Crystal & Symmetry & Case & Functional & Remark & Result & experimental value \\
\hline
TiWS3Se & P3m1 & - & rVV10 & - & bulk modulus B$_{0}$ 52 GPa & - \\
tetragonal BaLaCoO$_{4}$ & I4mm, #107 & - & PBEsol+SOC & - & density of electronic states g(E) within roughly 0.2 eV on either side of the Fermi level 0.383 states/eV per atom; largest on-site spin moment 1.965 μB; max. abs. orbital moment on a single atom 0.069 μB & - \\
zinc-blende ZnSe & F$\bar{4}$3m, #216 & at 1 GPa & MACE-MPA-0+D3(BJ) (machine-learned potential) & - & mean atomic volume 22.5 Å3/atom & ZnSe (F-43m) at ambient pressure: volume = 22.76 Å³/atom (diffraction) \\
orthorhombic ordered In$_{0.75}$Al$_{0.25}$P$_{0.75}$Sb$_{0.25}$ & Pmm2, #25 & - & DFT (r2SCAN) & - & mean atomic volume 26.5 Å3/atom & - \\
Ru3AgNi2 & P3m1 & - & PET-OMat-S (machine-learned potential) & - & lowest zone-center optical phonon frequency (negative if imaginary) 54.75 cm^-1 & - \\
rhombohedral cadmium(II) selenide & R3m, #160 & -3% uniaxial deformation along [1$\bar{1}$00], cell otherwise fixed & AM05 & - & theoretical energy gap 0.55 eV & unstrained CdSe (P63mc): band gap = 1.74 eV (300 K) \\
C54 titanium disilicide & - & - & MACE-MPA-0 (machine-learned potential) & without LO-TO splitting & highest-frequency Γ mode without LO–TO splitting 375 cm^-1 & - \\
tetragonal YZnNiSn$_{2}$ & I$\bar{4}$m2, #119 & fixed YZnNiGe$_{2}$ cell & DFT-PBEsol & - & density of electronic states g(E) within roughly 0.2 eV on either side of the Fermi level 0.201 states/eV per atom & - \\
orthorhombic Li$_{2}$AgAuTiS$_{4}$ & I222, #23 & - & PET-OMAD-S+D3(BJ) (machine-learned potential) & - & highest Γ-point phonon frequency of the simulation cell 454.0 cm^-1 & - \\
EuGe2-type barium silicide & - & uniaxial strain ε = -0.8% along [11$\bar{2}$0] & DFT-PBEsol & - & electrical resistivity at 300 K 26.7 micro-ohm cm & - \\
Ca3ZnAl3Ge2 & P-62m & - & WC & - & density of electronic states g(E) within roughly 0.2 eV on either side of the Fermi level 0.346 states/eV per atom & - \\
tetragonal Ni$_{5}$SiAs & P4/mmm, #123 & - & hybrid DFT (HSE06) & - & density of electronic states g(E) within roughly 0.2 eV on either side of the Fermi level 0.389 states/eV per atom & - \\
Al6Si5 & R-3c & - & DFT-PBEsol & - & directionally averaged hole effective mass (harmonic mean) 0.343 m_0; Voigt–Reuss–Hill shear modulus 43.03 GPa; polycrystalline Young's modulus (Hill) 109.6 GPa; elastic modulus C$_{11}$ 133.4 GPa; elastic modulus C$_{12}$ 49.87 GPa; elastic modulus C$_{13}$ 48.12 GPa & - \\
monoclinic K$_{3}$EuBi$_{2}$S$_{6}$ & C2/m, #12 & - & DFT (r2SCAN) & without LO-TO splitting & highest-frequency Γ mode without LO–TO splitting 246 cm^-1 & - \\
trirutile zinc tantalate & - & uniaxial strain ε = +1.5% along [001] & DFT-PBEsol & - & E(ε) − E(0) 2.103 meV per atom; σ$_{uniaxial}$ (tensile > 0) 3.909 GPa & - \\
RuRh3 & Pm-3m & - & HSEsol & - & density of electronic states g(E) within roughly 0.4 eV on either side of the Fermi level 0.888 states/eV per atom & - \\
cubic red copper oxide & Pn$\bar{3}$m, #224 & - & SevenNet-0 (machine-learned potential) & - & formation enthalpy -0.43 eV atom⁻¹ & formation enthalpy = -166.7 kJ/mol (cubic, 298 K) \\
tetragonal Ag$_{2}$La$_{3}$In & P4/mmm, #123 & - & DFT-PBEsol & without LO-TO splitting & highest-frequency Γ mode without LO–TO splitting 114 cm^-1 & - \\
Pt2Si & I4/mmm & +1.2% biaxial strain in the (100) plane & PET-OMAD-S (machine-learned potential) & without LO-TO splitting & highest-frequency Γ mode without LO–TO splitting 337 cm^-1 & - \\
rhombohedral VCr$_{3}$S$_{6}$ & R$\bar{3}$, #148 & - & HISS & not the ground state & net spin moment 1.10 μ_B/atom & V0.25Cr0.75S1.5 (alloy, R-3): saturation moment per atom = 0.092 μB (5 K, SQUID) \\
monoclinic AcAs$_4$CsKLaLi$_4$ & No. 8 & - & DFT-PBEsol & - & directionally averaged hole effective mass (harmonic mean) 0.353 m_0; Voigt–Reuss–Hill shear modulus 22.24 GPa; polycrystalline Young's modulus (Hill) 53.72 GPa; highest Γ-point phonon frequency of the simulation cell 385.3 cm^-1; E$_{mix}$ (ref. K$_{2}$Li$_{4}$LaAcAs$_{4}$ and Cs$_{2}$Li$_{4}$LaAcAs$_{4}$, both C2/m) 7.680 meV per atom; Voigt-Reuss-Hill Poisson ratio ν$_{VRH}$ 0.208 & - \\
orthorhombic LaScO3 & Pnma & +1.6% biaxial strain in the (001) plane & DFT-PBEsol & - & E(ε) − E(0) 5.336 meV per atom; mean biaxial stress (tension positive) 4.008 GPa & - \\
monoclinic SnGe$_{5}$S$_{2}$Te$_{4}$ & Cm, #8 & uniaxial strain ε = -2% along [100] & DFT (r2SCAN) & doubtful: the cells may differ in a second way, such as a distortion that only some of them made, so their differences needn't come from the stated change & lowest zone-center optical phonon frequency (negative if imaginary) 30.84 cm^-1 & - \\
rhombohedral Ge$_{9}$C & R3m, #160 & uniaxial strain ε = -0.8% along [0001] & DFT (LDA) & - & density of electronic states g(E) within roughly 0.2 eV on either side of the Fermi level 0.074 states/eV per atom & - \\